Simulation summary

Within PBEsol, GaAlCaPo4 [I222, No. 23] is found to have a formation energy of -0.5 eV per atom. SnInMg6 [P4/mmm, No. 123] was studied in r²SCAN, where its resistivity from phonons at 300 K (in the basal plane) equals 7.638 μΩ cm, its resistivity from phonons at 300 K (along c) equals 8.637 μΩ cm, its electron-phonon coupling constant λ equals 0.375 and its electrons' mean free path at 300 K equals 14.57 nm. Na2SnGeBr6 [R3] was studied in r²SCAN (remark: doubtful: the cell's symmetry or starting geometry may have kept it from a lower structure; without LO-TO splitting), where its highest zone-center phonon frequency equals 163 cm⁻¹. CdMgSi2P4 [I-4, No. 82] (ε_biax = +2.4% in the (001) plane) was studied in PET-MAD-S 1.6 (machine-learned potential), where its volume equals 21 Å³ per atom. Within GW (G₀W₀@r²SCAN), Mg2STe [P3m1] is found to have a theoretical band gap of 3.2 eV. Within PBEsol, Mg2PAt [I-42d, No. 122] (remark: without LO-TO splitting) is found to have a highest zone-center phonon frequency of 424 cm⁻¹. Within LDA, AgCu2Al [I-4m2] is found to have a density of states within about 0.2 eV of the Fermi level of 0.302 states/eV per atom and a mean Fermi velocity of 9.869 10⁵ m/s. As2SSe2 [R-3m, No. 166] was studied in r²SCAN+D4, where its mean electron effective mass equals 0.15 electron masses. Within HSE06, Cs3F2Br [P-3m1, No. 164] ((10-10) in-plane biaxial strain of -4.5%, no out-of-plane cell relaxation) is found to have a theoretical band gap of 5.7 eV. Within LDA (VWN), Co2PtSi2 [P4/mbm, No. 127] is found to have a density of states within about 0.2 eV of the Fermi level of 0.588 states/eV per atom. Within TPSS, Ag2Sc3In [P4/mmm, No. 123] is found to have a density of states within about 0.2 eV of the Fermi level of 0.878 states/eV per atom. GaInPdBa [R3m, No. 160] was studied in N12 (remark: without LO-TO splitting), where its highest zone-center phonon frequency equals 174 cm⁻¹. Within PET-OMat-S (machine-learned potential), Bi2BaS4 [Cmcm, No. 63] is found to have a formation energy of -0.9 eV per atom. Mg3CdS4 [P-43m] was studied in r²SCAN, where its formation energy equals -1.5 eV per atom. Within SCAN, Y3MgN [Pm-3m, No. 221] (ε_biax = -3% in the (001) plane) (remark: doubtful: the average over energy may be far from the value at the Fermi level itself, and can even change the other way) is found to have a density of states within about 0.2 eV of the Fermi level of 0.922 states/eV per atom. Within rVV10, rhombohedral dibismuth triselenide [R-3m, No. 166] (ε_[11-20] = +2.4%, uniaxial) (remark: without LO-TO splitting) is found to have a highest zone-center phonon frequency of 166 cm⁻¹. Experiment gives unstrained Bi2Se3 (rhombohedral, R-3m) a highest zone-centre phonon of 174 cm⁻¹ (Raman spectroscopy).